Crystal; Space group; Case; Theory; Remark; Result; experiment
B-V2O5; #15; (111) slab; the study of adsorption in HSE06 (starting from r2SCAN+rVV10's structures); -; DFT-HSE06 adsorption energy of atomic hydrogen -1.47 eV; -
BaHgSe2; #29; (210) slab; r²SCAN; -; specific surface energy 0.40 J m⁻²; -
CsTi18Mo3C18O6; #189; (0001) slab; r²SCAN; -; electron work function 1.33 eV; -
ZrSiSb; #62; (011) slab; r²SCAN; -; specific surface energy 1.21 J m⁻²; -
La2Pd6Cu; #225; -; r²SCAN; -; "calculated density 9.68 g cm⁻³; formation energy ΔEcp relative to the most competing phases 54 meV atom⁻¹; cohesion energy 4.73 eV/atom; density of states at the Fermi level 0.16 per eV per atom"; -
CaSe; #166; (01-12) slab; r²SCAN; -; ionisation energy 5.56 eV; -
FeVO4; #215; -; r²SCAN; -; "maximum magnetic moment on an individual atom 3.66 Bohr magnetons; saturation magnetisation μ_0M_s 0.00 T; energy by which FM order is favored over the best competing order -33 meV per magnetic atom"; FeVO4 (P-1): ordered moment = 4.51 μB (for Fe, the largest of three sites, along the ellipse's major axis, at 2 K, by neutron diffraction)
PdSnTe; #198; (100) slab; r²SCAN; -; specific surface energy 0.54 J m⁻²; -
CaY5Al3; #62; -; r²SCAN; -; "shear modulus of elasticity 31 GPa; modulus of elasticity 77 GPa"; -
CaPaBi2; #166; (10-14) slab; r²SCAN; -; ionisation energy 3.99 eV; -
AgTe; #164; -; r2SCAN+D4; -; "calculated density 7.08 g cm⁻³; formation energy ΔEcp relative to the most competing phases 154 meV atom⁻¹; density of states at the Fermi level 0.72 per eV per atom"; AgTe (empressite, Pnma): density = 7.61 g/cm³ (calculated from cell, X-ray)
PbCdI4; #14; -; HSE; -; computed band gap 3.45 eV; -
RuTeSe; P213; -; r2SCAN+rVV10; -; ΔHf -0.46 eV/atom; -
K2FeGeSi2O9; #2; (-112) slab; r2SCAN+U; -; ΔE_H* (anion site) -2.92 eV; -
V3Ni10Zn; #12; -; r²SCAN; -; cell volume per atom 11.0 Å3/atom; -
Mg23ZnSb4As4N8; Pmm2; -; r²SCAN; -; net magnetic moment μ 0.00 μB/atom; -
fluorite-type LaH2; -; no spin; r²SCAN; -; cell volume per atom 15.2 Å3/atom; LaH2 (Fm-3m): volume = 15.09 Å³/atom (diffraction)
PdPtTlIn; #63; (010) slab; GGA-PBEsol; -; specific surface energy 0.57 J m⁻²; -
TlBaBiTeO6; #129; -; r²SCAN; -; net magnetic moment μ 0.00 μB/atom; -
PdSn4; #152; -; r²SCAN; -; "shear modulus of elasticity 24 GPa; modulus of elasticity 64 GPa"; -
Mo2O3; #167; -; r2SCANh; -; net magnetic moment μ 0.00 μB/atom; -
HgCd35Te24Se12; P-4m2; -; r2SCAN+rVV10; -; net magnetic moment μ 0.00 μB/atom; -
Ag2MnSiSe4; #31; -; r2SCAN+rVV10; -; "shear modulus of elasticity 13 GPa; modulus of elasticity 35 GPa"; -
BaLaSc4Au6Ge6; #143; -; a learned potential, on a structure that the potential relaxed and DFT didn't; -; "V_MLIP (MLIP-relaxed geometry, not DFT-relaxed) 20.33 Å3/atom; ΔEf with both energy and relaxation from an ML potential instead of DFT -0.708 eV/atom; MLIP energy above competing phases (MLIP-relaxed structure, no DFT relaxation) 66 meV atom⁻¹"; -
Pt3Hg2Se; #139; -; r²SCAN; -; "shear modulus of elasticity 17 GPa; modulus of elasticity 46 GPa"; -
SrLa3Al4O12; #229; -; r²SCAN; -; computed band gap 0.00 eV; -
AgCN; #160; -; HSE; -; "computed direct band gap 4.68 eV; computed E_gap with SO coupling 4.08 eV"; -
MgZn2-type ZrOs2; -; (10-10) slab; r²SCAN; -; electron work function 3.94 eV; -
ZnAl2SnSb4; #82; -; HSE; -; "computed direct band gap 1.05 eV; computed E_gap with SO coupling 0.63 eV"; -
MoRe2B; #63; compare: mixture; RPBE against the same mixture; -; energy above the competing-phase mixture (RPBE) -11 meV atom⁻¹; -
Tb3Ni4P4; #71; -; r²SCAN; 4f moments left out; net magnetic moment μ 0.00 μB/atom; -
Li4Ca3Si2N6; P-1; -; r²SCAN; -; net magnetic moment μ 0.00 μB/atom; -